1. trigonal Hf2S6Se4Sn3 (P3m1), under 2 GPa pressure: SCAN+rVV10 average electron effective mass 0.52 m0
2. orthorhombic Ir2Sn (Pnma): r2SCAN average volume per atom 16.0 Å³/atom
3. triclinic C6H5BrN2 (P-1): LDA (remark: doubtful: it includes the strain energy of another functional's geometry) formation energy per atom -0.12 eV atom⁻¹
4. trigonal C3MoTaTi (P3m1), under 12 GPa pressure: r2SCAN electronic DOS in a window of about ±0.2 eV centered on the Fermi energy 0.367 states/eV per atom
5. IrPt5Cu4 (P4/mmm): PET-OMat-S (machine-learned potential) C44 88.35 GPa, isotropic Poisson ratio (VRH) 0.338, aggregate compressional wave velocity VP 4.193 km s⁻¹, shear sound speed (polycrystalline) 2.073 km s⁻¹, elastic Debye temperature θD 287.0 K
6. tetragonal Cr2LaSi2 (I4/mmm), under uniaxial strain of +1.6% in the [110] direction: PBEsol electronic DOS in a window of about ±0.2 eV centered on the Fermi energy 0.537 states/eV per atom, largest atomic spin magnetic moment 2.275 μB, E_strain 2.213 meV atom⁻¹, uniaxial stress (tension positive) 2.518 GPa
7. corundum-type gallia: HSE06 computed minimum direct band gap 4.800 eV, median of the optical transition energies 11.91 eV; vs experimental value: smallest direct gap 5.3 eV (α (corundum))
8. orthorhombic AlLuPd (Pnma), under uniaxial strain of -3% in the [001] direction: PET-OMAD-S (machine-learned potential) E_strain 4.879 meV atom⁻¹, uniaxial stress (tension positive) -2.483 GPa
9. white tin (elemental tin), under uniaxial strain of +1.2% in the [001] direction: SCAN computed VBM–CBM gap 0.00 eV; vs experimental value: unstrained Sn (I41/amd): band gap 0 eV (a metal, no gap)
10. RhTeCl (C2/m), +3.6% shear strain between [001] and [010]: Hartree-Fock computed minimum direct band gap 7.565 eV; vs experimental value: unstrained RhTeCl (C2/m): band gap 0.7 eV (295 K, transmission EELS excitation onset)
11. rhombohedral CuNiYZn (R3m), under uniaxial strain of -1% in the [11-20] direction: r2SCAN average volume per atom 16.8 Å³/atom
12. MoAl5 (P6322): HSE06 electronic DOS in a window of about ±0.4 eV centered on the Fermi energy 0.150 states/eV per atom, ΔE (vs. P321 phase) -3.33 meV atom⁻¹
13. tetragonal CrCu2Ni5 (I4/mmm): HSE06 (remark: doubtful: it relaxed to a cell whose proportions differ from the given one's by over 8%) electronic DOS in a window of about ±0.2 eV centered on the Fermi energy 0.269 states/eV per atom, spin polarisation near the Fermi level 18.97 %, largest atomic spin magnetic moment 3.426 μB
14. HfTiGe2O8 (Imm2), -0.75% biaxial strain in the (001) plane: PBEsol E_strain 1.500 meV atom⁻¹, average in-plane normal stress (+ tensile, − compressive) -2.764 GPa
15. Sn5S6 (R-3m): vdW-DF-cx formation energy per atom -0.67 eV atom⁻¹
16. hexagonal AlMnNb (P6_3/mmc), ferromagnetically ordered: rev-vdW-DF2 electronic DOS in a window of about ±0.4 eV centered on the Fermi energy 0.776 states/eV per atom, spin polarisation near the Fermi level -26.82 %, largest atomic spin magnetic moment 2.288 μB
17. B2 CaCd (Pm-3m): HSE06 (remark: doubtful: it includes the strain energy of another functional's geometry) ΔE (vs. Pnma phase) -26.47 meV atom⁻¹
18. orthorhombic In2La2MgZn (Cmme): PET-OMat-S (machine-learned potential) shear sound speed (polycrystalline) 1.685 km s⁻¹, elastic Debye temperature θD 185.2 K
19. Cd3Zn5S6Se2 (P3m1): PET-MAD-S 1.6 (machine-learned potential) frequency of the lowest Γ-point optical mode (negative values denote imaginary frequencies) 21.17 cm^-1
20. CrZn (P4/nmm): HSE06 computed VBM–CBM gap 0.00 eV
21. tetragonal Ca5Pt2Sn (I4/mcm): WC electronic DOS in a window of about ±0.4 eV centered on the Fermi energy 0.498 states/eV per atom
22. trigonal CoGaO6Sr (P-31c): PBEsol+DMFT largest local d moment surviving at long times in the paramagnet 1.508 μB, maximum instantaneous local moment of a d shell 2.176 μB
23. tetragonal AlCo3Ti2 (P4/mmm), ε_biax = -0.75% in the (001) plane: PBEsol lattice constant a 2.884 Å, c-axis length 8.781 Å, ρ 6.810 g/cm³, mean NN distance 2.499 Å, minimum distance from Al to its nearest neighbors 2.501 Å, d_max from Al to its first coordination shell 2.501 Å
24. triclinic C6H12N2O4 (P-1): HSE06+D3 lattice constant a 4.999 Å, lattice constant b 5.597 Å, c-axis length 7.255 Å, ρ 1.510 g/cm³, mean NN distance 1.115 Å; vs experimental value: a = 5.068, b = 5.592, c = 7.247 Å (single crystal, 120 K, single-crystal X-ray diffraction, on the paper's own axes)